Simulation summary

Hf<sub>3</sub>O in R-3c | r2SCAN+SOC | mean atomic volume: 17.1 Å3/atom
ZrSnTe in P4/nmm | r²SCAN | mean atomic volume: 24.6 Å3/atom
AgCuAl<sub>2</sub> in Pmm2 | BEEF-vdW | mean atomic volume: 15.5 Å3/atom
Hf<sub>4</sub>Co in I4/m, at 6 GPa | HSE06 | mean atomic volume: 18.8 Å3/atom
cubic perovskite potassium tantalate, starting from the Pm-3m structure | PBEsol | mean atomic volume: 12.7 Å3/atom [lab value: volume 12.69 Å³/atom (298 K, diffraction)]
AgInCl4 in I-4, at 3 GPa | PBEsol | mean atomic volume: 24.2 Å3/atom
ordered In<sub>0.5</sub>Al<sub>0.5</sub>MoO<sub>4</sub> in P-3m1 | SevenNet-l3i5 (machine-learned potential) | mean atomic volume: 17.5 Å3/atom
LaPtI in P-3m1 | r2SCAN+D3(BJ) | mean atomic volume: 32.4 Å3/atom
La2GaZn2Ge in P-6m2 | PET-OMat-S (machine-learned potential) | mean atomic volume: 23.8 Å3/atom
Ti<sub>5</sub>Ru<sub>3</sub> in P4/mmm | PBEsol | mean atomic volume: 14.6 Å3/atom
AgSbSe3 in Cmcm | PBEsol | mean atomic volume: 23.8 Å3/atom
ordered Mg<sub>1.5</sub>Zn<sub>0.5</sub>Ag in P4/mmm | vdW-DF | mean atomic volume: 19.0 Å3/atom